Computed values

r²SCAN gives the (0001) surface of Ti3Si [P63/mmc] a surface formation energy of 2.07 J m-2.
r²SCAN predicts that ThCr2Si2-type Co2LaSi2 has a magnetization M of 0.00 μ_B/atom.
r2SCAN+U predicts that VCrLiO4 [Imma, orthorhombic] has a bulk modulus B0 of 132 GPa.
HSE06 gives HfPbO4 [Cmmm, orthorhombic] a calculated E_gap of 2.49 eV.
RPBE gives the (110) surface of C11b NbSi2 [I4/mmm] (slab: large) a RPBE adsorption energy of H of -0.05 eV.
RPBE predicts that a (010) slab of SnIn2Ni3 [Pmma, orthorhombic] has a RPBE adsorption energy of H of -0.67 eV, a RPBE adsorption energy of Cl of -0.95 eV and a RPBE adsorption energy of H relative to that of Cl of 0.28 eV.
DD-RSH-CAM with spin-orbit coupling gives Ta3TiCd3TlO14 [R-3m, rhombohedral] a calculated DD-RSH-CAM direct–fundamental gap difference Eg,dir − Eg of 0.26 eV.
Experiment gives BP (F-43m) a density of 2.89 g/cm³ and a cohesive energy of 5.04 eV per atom (heats of formation). r²SCAN gives BP [P6_3mc, hexagonal] a calculated density of 2.97 g/cm3, a formation energy ΔEcp relative to the most competing phases of -291 meV atom⁻¹ and an E_coh of 5.27 eV atom⁻¹.
r2SCAN+rVV10 predicts that ordered NiTe1.5Se0.5 [P6_3mc, hexagonal] has an atomic volume of 21.6 Å3/atom.
r2SCAN+rVV10 gives a (10-1) slab of BiIn3Te [P2_1/m, monoclinic] a VBM depth below vacuum of 3.98 eV.
r²SCAN predicts that the (111) surface of NdCuO3 [Pbcm] (remark: 4f levels left out) has a VBM depth below vacuum of 5.85 eV.
r²SCAN gives Cu3S2 [R-3m, rhombohedral] an enthalpy of formation of -0.24 eV atom⁻¹.
r²SCAN gives NiZrAs [Pnma, orthorhombic] an enthalpy of formation of -0.96 eV atom⁻¹.
r²SCAN predicts that BiRh2Te [P-6m2, hexagonal] has an atomic volume of 20.5 Å3/atom.
r²SCAN predicts that ordered In0.5Al0.5P [Pna2_1, orthorhombic] has an atomic volume of 22.9 Å3/atom.
r²SCAN predicts that CsTlTi2O5 [P21/c] has an atomic volume of 18.2 Å3/atom.
r²SCAN predicts that AlNi4Fe3 [I4/mmm, tetragonal] has a bulk modulus B0 of 186 GPa.
r²SCAN predicts that BiCe3Ge4O16 [C222, orthorhombic] (remark: the magnetic order is undecided) has a maximum local magnetic moment of 0.13 μB and a net magnetization of 0.04 T.
r²SCAN predicts that Ta2ZrN [P4/nmm, tetragonal] has a magnetization M of 0.00 μ_B/atom.
r²SCAN predicts that ordered In0.75Ga1.25O3 [Ia-3d, cubic] has a shear elastic modulus of 74 GPa and a Young modulus of 194 GPa.
r²SCAN predicts that RbLa3Hf4Ta2Te2O24 [P-3] (face: (1 0 4)) has an area-weighted mean surface energy from the Wulff construction of 0.60 J m-2, a surface area fraction of the dominant form on the equilibrium crystal shape of 56 %, a flatness of the Wulff construction of 3.35, an elongation of the Wulff polyhedron of 1, an E_f of a 5 nm nanoparticle of -2.918 eV atom⁻¹ and a contribution of {104} to the surface area of the equilibrium crystal shape (ECS) of 35 %.
In the lab, SnZnAs2 (I-42d) shows a band gap of 0.7 eV (polycrystal, thermal gap from Arrhenius slope of high-temperature conductivity). HSE06 predicts that chalcopyrite SnZnAs2 [I-42d, tetragonal] has a calculated E_gap of 0.76 eV.
r²SCAN gives a (10-11) slab of CrBa3N3 [P6_3/m, hexagonal] (no spin) an E_vac − EF of 2.11 eV.
r2SCAN+U predicts that alpha-CuI2O6 has an atomic volume of 14.7 Å3/atom.